Computed values

| Compound | Symmetry | System | Functional | Remark | Result | measured |
|---|---|---|---|---|---|---|
| TiTe | P4/nmm | sheet, 4 layers | LDA | - | DOS within ~0.2 eV of EF 0.835 states/eV per atom | - |
| Lu₂O₃ (0001) | R3̄c, no. 167 | 9.8 Å film | HSE03 | - | calculated band gap 3.10 eV | bulk Lu2O3 (Ia-3): band gap 5.5 eV (optical edge) |
| Al₁₂Sr | I4/mmm, no. 139 | neutral missing Al atom (site 3 of 3), 52-atom cell | LDA | - | DOS within ~0.4 eV of EF 0.426 states/eV per atom | - |
| Al₁₀Co₄TiTa | C2/m, no. 12 | - | PBEsol | - | bulk modulus B 139 GPa | - |
| AlNb₁₄Ti | P4/mmm, no. 123 | - | rev-vdW-DF2 | - | DOS within ~0.4 eV of EF 1.216 states/eV per atom | - |
| Cs2SnBr4I2 | I4/mmm | (100) surface, 4.0 Å film | r2SCAN | - | calculated lowest direct bandgap 1.921 eV | Cs2SnBr4I2 (alloy, Fm-3m): optical gap 1.63 eV (film, UV-vis-NIR absorption edge) |
| SrPO3F | P21/c | S substituting for F, 1 in 4 | r2SCAN | - | substitutional energy 5.55 eV | - |
| Y₂BaO₄ | Fd3̄m, no. 227 | - | PBEsol | - | hole effective mass mh* harmonically averaged over directions 1.380 m₀; Voigt–Reuss–Hill shear modulus 34.02 GPa; Young's modulus (Voigt–Reuss–Hill average) 92.73 GPa; elastic stiffness coefficient c11 139.9 GPa; elastic stiffness coefficient c12 99.09 GPa; elastic stiffness coefficient c44 47.88 GPa | Y2BaO4 (orthorhombic, Pnma): Young's modulus 108 GPa |
| GeSbTe3 | R3m | sheet, 1 layer | r2SCAN | doubtful | workfunction 4.93 eV | - |
| PdTe (112̄0) | R3m, no. 160 | 22.1 Å film | HSE06 | - | calculated band gap 0.00 eV | bulk PdTe (NiAs type, P63/mmc): band gap 0 eV (a metal, no gap) |
| CuAgCo₂ | I4/mmm, no. 139 | neutral missing Ag atom, 36-atom cell, from the pure elements | r2SCAN | - | defect formation enthalpy ΔHf 0.97 eV | - |
| CdI2 | P-3m1 | sheet, 1 layer | PBEsol+D3(BJ) | doubtful: it includes the strain energy of another functional's geometry | heat of formation -0.82 eV/atom | - |
| RhFeBaAs₂ (100) | I4̄m2, no. 119 | 7.9 Å film | PBEsol+DMFT | - | maximum PM-phase persistent d-shell moment 2.135 μ_B; max. d-shell μ_inst 2.442 μ_B | - |
| Nb₄TiC₄ (001) | I4/m, no. 87 | 8.9 Å film | HSE06 | - | workfunction 3.71 eV | - |
| Ta₃Sr₃BaNaO₁₂ | R3̄m, no. 166 | - | PBEsol | - | CBM effective mass 0.73 m₀ | - |
| IrAsTe | P21/c | (001) surface, 6.2 Å film | HSE06 | - | calculated band gap 0.00 eV | - |